Computed values

orthorhombic Ba$_2$Co$_3$O$_5$ (No. 71) / AM05 / density of states within about 0.2 eV of the Fermi level: 0.886 states/eV per atom / spin polarisation near the Fermi level: -69.11 % / largest spin moment on one atom: 2.333 μB
rhombohedral NiCu$_2$Sn$_4$ (No. 166), (0001) biaxial strain, ε = -4.5% / DFT-r2SCAN / density of states within about 0.2 eV of the Fermi level: 0.387 states/eV per atom / energy relative to the unstrained cell: 42.02 meV/atom / mean in-plane stress, positive in tension: -7.595 GPa
orthorhombic NiCu$_2$Al$_4$ (No. 65) / DFT-HSE06 (remark: without LO-TO splitting) / top optical phonon: 369 cm⁻¹
MgSn5Se6 (C2/m) / DFT-HSE06 / mean distance from the Se site to its 6 nearest neighbours: 2.982 Å
tetragonal Cu$_3$SbTe$_4$ (No. 121) / DFT-PBEsol / volume: 27.1 Å³ per atom
GeClBr (C2/m), at 6 GPa / DSH / computed band gap: 3.11 eV
orthorhombic Ga$_2$AlPAs$_2$ (No. 44), (010) biaxial strain, ε = -3% / DFT-PBEsol (remark: doubtful) / static permittivity: 13.1
In4Al3N2As5 (R3m) / PET-OMat-S (machine-learned potential) / volume: 22.8 Å³ per atom
famatinite Cu3SbS4 (I-42m), +1% uniaxial strain along [001], other dimensions held / DFT-HSE06 (remark: doubtful) / computed smallest direct gap: 0.449 eV [measured: unstrained Cu3SbS4 (famatinite, I-42m): band gap = 0.74 eV (298 K)]
trigonal ordered In$_{0.375}$Ga$_{0.625}$Se$_{0.625}$S$_{0.375}$ (No. 156), at 0.5 GPa / PET-MAD-S 1.6+D3(BJ) (machine-learned potential) / volume: 24.6 Å³ per atom
monoclinic Pb$_2$BiTaO$_6$ (No. 12) / DFT (LDA) / computed smallest direct gap: 2.061 eV
cubic Mn$_3$Sn (No. 223) / r2SCAN+rVV10 (remark: not the ground state) / energy of formation: -0.05 eV per atom
monoclinic B$_2$S$_2$O$_9$ (No. 5), (001) biaxial strain, ε = +0.5% / r2SCAN+D3(BJ) / hole mass (harmonic mean over directions): 2.537 m_e / energy relative to the unstrained cell: 0.123 meV/atom / mean in-plane stress, positive in tension: 0.900 GPa
orthorhombic ordered Ta$_{0.5}$Nb$_{0.5}$As (No. 44), (001) biaxial strain, ε = +2.4% / DFT-r2SCAN / lattice constant a: 3.524 Å / lattice constant b: 3.541 Å / lattice constant c: 11.50 Å / density: 9.805 g/cm³ / mean distance to the nearest neighbour: 2.629 Å / shortest distance from As to its first shell of neighbours: 2.628 Å
rhombohedral SbGaCl$_6$ (No. 148) / SevenNet-0 (machine-learned potential) / elastic constant C44: 19.45 GPa / Poisson's ratio (Hill average): 0.142 / longitudinal speed of sound in a polycrystal: 3.362 km/s / transverse speed of sound in a polycrystal: 2.171 km/s / elastic Debye temperature: 237.3 K
trigonal Ti$_3$TaAl$_2$N$_2$ (No. 164) / DFT-r2SCAN / lattice constant a: 2.971 Å / lattice constant c: 27.72 Å / density: 6.371 g/cm³ / mean distance to the nearest neighbour: 2.287 Å / shortest distance from Al to its first shell of neighbours: 2.816 Å / longest distance from Al to its first shell of neighbours: 2.971 Å
trigonal ordered Cd$_{0.125}$Hg$_{0.375}$Zn$_{0.5}$Se (No. 156), (10$\bar{1}$0) biaxial strain, ε = -1.6% / GW (G0W0@r2SCAN) / computed band gap: 0.54 eV
tetragonal Nb$_8$Re (No. 139) / GFN1-xTB (tight binding) / lowest optical phonon at the zone centre (negative if imaginary): 70.01 cm⁻¹
tetragonal Gd$_2$CuO$_4$ (No. 139), at 8 GPa / PBEsol+DMFT (remark: 4f levels left out) / computed band gap: 0.00 eV [measured: Gd2CuO4 (I4/mmm) at ambient pressure: optical gap = 1.36 eV]
trigonal Se (P3121) / DFT (LDA) (remark: doubtful: it relaxed to a cell whose proportions differ from the given one's by over 8%) / computed smallest direct gap: 0.218 eV [measured: smallest direct gap = 1.95 eV (at an unstated temperature)]
monoclinic ordered In$_{0.6}$Al$_{0.4}$Sb (No. 12) / DFT-r2SCAN / energy of formation: -0.01 eV per atom
monoclinic AgAuCu$_4$ (No. 12) / DFT (LDA) / computed band gap: 0.00 eV
hexagonal MoAu$_5$ (No. 189) / DFT-HSE06 (remark: doubtful: the run may have ended in a false, metastable or unconverged electronic or spin state) / density of states within about 0.2 eV of the Fermi level: 0.336 states/eV per atom / spin polarisation near the Fermi level: 10.35 % / largest spin moment on one atom: 1.225 μB
tetragonal ZrNi$_2$Si$_2$ (No. 139), (001) biaxial strain, ε = +1% / rVV10 / density of states within about 0.2 eV of the Fermi level: 0.550 states/eV per atom